Calculated properties

formula  symmetry  case  experiment  functional  remark  result
AuCu3-type LaPd3  -  -  a = 4.228 Å (diffraction)  RPBE  -  lattice constant a 4.275 Å
tetragonal Au2 Be1  I4/mmm  -  -  RPBE  -  lattice constant a 2.940 Å; lattice constant c 10.417 Å
polar orthorhombic (Pca21) Hf0.5Zr0.5O2 with Ca on 3.12% of the cation sites and compensating vacancies on 1.56% of the O sites  -  (001) film at -2% biaxial strain, one quasi-random Zr16Hf15CaO63 cell  -  r2SCAN  not checked against measurements  lattice constant a 5.164 Å; lattice constant b 4.954 Å; lattice constant c 5.166 Å
Ti-site-substituted SrTiO3 in the perovskite structure (1 Zr per 4 f.u.)  -  (111)-oriented film under +2% biaxial strain, space group P1, pseudocubic axes with a ≤ b ≤ c  -  PBEsol  not checked against measurements; for one orientation of the dopants  lattice constant a 3.970 Å; lattice constant b 3.977 Å; lattice constant c 4.003 Å; volume per formula unit 63.16 Å³; mean bond angle at the anions that join octahedra 165.5 degrees; largest deviation of a cell angle from 90° 1.5 degrees
Al/Ta co-substituted rutile TiO2 (1 Al and 1 Ta per 8 f.u., each replacing one Ti)  -  most stable configuration found, (101)-oriented film pseudomorphic on IrO2, P1 symmetry, axes of the ideal rutile cell  -  LDA  not checked against measurements; for one orientation of the dopants  lattice constant a 4.599 Å; lattice constant b 4.440 Å; lattice constant c 2.937 Å; volume per formula unit 29.98 Å³; largest deviation of a cell angle from 90° 0.4 degrees
cubic Li2 Mg1 Tl1  Fm-3m  -  a = 6.803 Å (diffraction)  r2SCAN  -  lattice constant a 6.705 Å
Sr-site-substituted SrTiO3 in the perovskite structure (1 Ba per 4 f.u.)  -  (001) layer biaxially strained by -1%, P4mm space group, pseudocubic a axis no longer than b  -  r²SCAN+rVV10  not checked against measurements; for one orientation of the dopants  lattice constant a 3.885 Å; lattice constant b 3.885 Å; lattice constant c 3.969 Å; volume per formula unit 59.90 Å³; mean bond angle at the anions that join octahedra 175.7 degrees
wurtzite-structure AlN with 41.7% of its cation sites occupied by Sc  -  (0001) layer biaxially strained by 0%, one Al28Sc20N48 quasirandom cell, no configurational averaging  -  r²SCAN+rVV10  not checked against measurements  lattice constant a 3.308 Å; lattice constant c 4.977 Å
perovskite-phase SrTiO3 with 2 nitrogen substituted for oxygen and 1 oxygen vacancy for every 4 formula units  -  lowest-energy configuration found, zero stress, space group P1, pseudocubic axes with a ≤ b ≤ c  -  LDA  not checked against measurements  lattice constant a 3.856 Å; lattice constant b 3.872 Å; lattice constant c 3.918 Å; volume per formula unit 58.48 Å³; mean bond angle at the anions that join octahedra 166.4 degrees; largest deviation of a cell angle from 90° 0.4 degrees
perovskite BaTiO3 with 2 Ta for Ti and 1 Ba vacancy in 8 formula units  -  lowest arrangement found, stress-free, space group Cm, pseudocubic axes a ≤ b ≤ c  -  PBEsol  not checked against measurements  lattice constant a 3.985 Å; lattice constant b 3.985 Å; lattice constant c 4.011 Å; volume per formula unit 63.69 Å³; mean bond angle at the anions that join octahedra 173.5 degrees; largest deviation of a cell angle from 90° 0.2 degrees
orthorhombic Ga3 Pd1 Sr1  Cmcm  cell edges c, a, b in order of increasing length  -  r2SCAN  -  lattice constant a 6.431 Å; lattice constant b 10.450 Å; lattice constant c 5.989 Å
Bi/Ta co-substituted rutile TiO2 (1 Bi and 1 Ta per 8 f.u., each replacing one Ti)  -  lowest-energy configuration found, relaxed to zero stress, space group Cm, parent rutile axes with a ≤ b  -  LDA  not checked against measurements  lattice constant a 4.686 Å; lattice constant b 4.686 Å; lattice constant c 3.024 Å; volume per formula unit 33.17 Å³; largest deviation of a cell angle from 90° 2.4 degrees
wurtzite-structure GaN with 16.7% of its cation sites occupied by Sc  -  no applied stress, one SQS realization with cell contents Ga40Sc8N48  -  r2SCAN  -  lattice constant a 3.242 Å; lattice constant c 5.207 Å
Sc-substituted GaN in the layered hexagonal phase, kept flat, with Sc at 41.7% cation-site occupancy  -  film constrained in plane to the (0001) net of the wurtzite phase, equibiaxial strain +1%, alloy modeled by one Ga28Sc20N48 SQS  -  LDA  not checked against measurements  lattice constant a 3.336 Å; lattice constant c 4.642 Å
polar orthorhombic (Pca21) ZrO2 with La on 12.5% of the cation sites and compensating vacancies on 3.12% of the O sites  -  stress-free, one quasi-random Zr28La4O62 cell  -  PBEsol  not checked against measurements; the polar phase is strongly distorted  lattice constant a 5.257 Å; lattice constant b 5.127 Å; lattice constant c 5.180 Å
polar orthorhombic (Pca21) HfO2 with Sr on 3.12% of the cation sites and compensating vacancies on 1.56% of the O sites  -  (001) film at -2% biaxial strain, one quasi-random Hf31SrO63 cell  -  r²SCAN+rVV10  not checked against measurements  lattice constant a 5.138 Å; lattice constant b 4.922 Å; lattice constant c 5.135 Å
perovskite SrTiO3/LaAlO3 (001) superlattice  -  2 cation planes alternating with 2, at zero stress, P4bm space group, pseudo-cubic axes ordered a ≤ b  -  PBEsol  not checked against measurements; its symmetry isn't settled  lattice constant a 3.820 Å; lattice constant b 3.820 Å; lattice constant c 3.869 Å; volume per formula unit 56.47 Å³; mean bond angle at the anions that join octahedra 170.8 degrees
Gd-substituted GaN in the layered hexagonal phase, kept flat, with Gd at 16.7% cation-site occupancy  -  film constrained in plane to the (0001) net of the wurtzite phase, equibiaxial strain -3%, alloy modeled by one Ga40Gd8N48 SQS  -  PBEsol  not checked against measurements  lattice constant a 3.194 Å; lattice constant c 5.968 Å
MgO:Be (rock salt, 2 Be_Mg in 16 f.u.)  -  one quasi-random cell, (111) film at 0% biaxial strain, space group Cm, pseudocubic axes a ≤ b ≤ c  -  LDA  not checked against measurements  lattice constant a 4.135 Å; lattice constant b 4.135 Å; lattice constant c 4.144 Å; volume per formula unit 17.71 Å³; largest deviation of a cell angle from 90° 0.5 degrees
layered hexagonal (held flat) Al0.67Sc0.33N with P on 8.33% of the anion sites  -  no applied stress, one SQS realization with cell contents Al32Sc16P4N44  -  LDA  not checked against measurements  lattice constant a 3.455 Å; lattice constant c 4.351 Å
layered hexagonal (held flat) AlN with Ga on 33.3% of the cation sites  -  stress-free, one quasi-random Al32Ga16N48 cell  -  LDA  -  lattice constant a 3.278 Å; lattice constant c 4.285 Å
layered hexagonal (held flat) AlN with Ca on 16.7% of the cation sites and Ti on 16.7% of the cation sites  -  stress-free, one quasi-random Al32Ca8Ti8N48 cell  -  LDA  not checked against measurements  lattice constant a 3.410 Å; lattice constant c 4.255 Å
Ruddlesden-Popper Ca4Sn3O10  -  stress-free, space group P21/c, the ideal Ruddlesden-Popper cell's axes a ≤ b  -  LDA  this method missed its lab check; the Ruddlesden-Popper cell can't hold tilts that may lower it  lattice constant a 3.938 Å; lattice constant b 3.938 Å; lattice constant c 27.312 Å; volume per formula unit 211.60 Å³
HfO2:Pr (Pca2₁, 12.5% cation-site substitution, 3.12% of O sites vacant for charge balance)  -  no applied stress, one SQS realization with cell contents Hf28Pr4O62  -  LDA  not checked against measurements; the polar phase is strongly distorted  lattice constant a 5.174 Å; lattice constant b 5.052 Å; lattice constant c 5.099 Å
wurtzite GaN with Y on 41.7% of the cation sites  -  stress-free, one quasi-random Ga28Y20N48 cell  -  r²SCAN+rVV10  not checked against measurements  lattice constant a 3.459 Å; lattice constant c 5.321 Å
ZnO (wurtzite), Ti content 4.17% of cation sites, compensating cation vacancies 4.17% of cation sites  -  no applied stress, one SQS realization with cell contents Zn44Ti2O48  -  HSE06  not checked against measurements  lattice constant a 3.258 Å; lattice constant c 5.218 Å
wurtzite GaN with Y on 16.7% of the cation sites  -  (0001) film at 0% biaxial strain, one quasi-random Ga40Y8N48 cell  -  r2SCAN  not checked against measurements  lattice constant a 3.292 Å; lattice constant c 5.258 Å
orthorhombic Ir3 Si5 Y2  Ibam  cell edges c, a, b in order of increasing length  -  r2SCAN  -  lattice constant a 9.941 Å; lattice constant b 11.421 Å; lattice constant c 5.815 Å
bcc Ca  -  -  a = 4.477 Å (bcc, high-temperature form, stable above 428 C)  r2SCAN  the lattice has imaginary phonons at 295 K in one or more functionals  lattice constant a 4.424 Å
Gd-substituted GaN in the layered hexagonal phase, kept flat, with Gd at 8.33% cation-site occupancy  -  no applied stress, one SQS realization with cell contents Ga44Gd4N48  -  r2SCAN  not checked against measurements  lattice constant a 3.367 Å; lattice constant c 4.782 Å
perovskite (CaTiO3)_8 containing 1 Ca-site La and 1 O-site N  -  lowest-energy configuration found, zero stress, space group P1, pseudocubic axes with a ≤ b ≤ c  -  LDA  not checked against measurements  lattice constant a 3.773 Å; lattice constant b 3.783 Å; lattice constant c 3.807 Å; volume per formula unit 54.33 Å³; mean bond angle at the anions that join octahedra 154.0 degrees; largest deviation of a cell angle from 90° 0.9 degrees
wurtzite AlN co-doped with Li (12.5% of cation sites) and Ta (12.5% of cation sites)  -  no applied stress, one SQS realization with cell contents Al36Li6Ta6N48  -  PBEsol  not checked against measurements  lattice constant a 3.215 Å; lattice constant c 4.849 Å